Simulation summary

[GGA-PBEsol] Ruddlesden-Popper Ba2ZrO4 [I4/mmm]: atomic volume = 17 Å³/atom; vs observed: volume = 17.16 Å³/atom (diffraction)
[MACE-MPA-0 (machine-learned potential)] Mg₂HgSnSe₄ [Pmm2]: atomic volume = 24 Å³/atom